Computed values

DFT-r2SCAN run on monoclinic Li₂SO₄·H₂O (P2₁) finished: volume = 10 A^3/atom; vs experimental value: volume 10.33 Å³/atom (diffraction)
DFT-PBEsol run on cubic NbN (Fm3̄m) finished: formation energy from the elements = -1.2 eV per atom; vs experimental value: NbN (phase not stated): formation enthalpy -59 kcal/mol (298 K)